Computed values

formula, symmetry, theory, result, observed
tetragonal SrAg5Cd, "I-4m2, tetragonal", SevenNet-l3i5 (machine-learned potential), bulk modulus B_0 60 GPa, -
KYS2, P-3m1, LDA, cell volume per atom 25 Å3/atom, "KYS2 (R-3m): volume 25.54 Å³/atom (293 K, diffraction)"
monoclinic BaTa2O6 (barium metatantalate), "C2/m, monoclinic", PBEsol, cell volume per atom 15 Å3/atom, -
Tl2PbI2Cl2, Cm, PBEsol, effective mass of electrons 0.66 m_e, -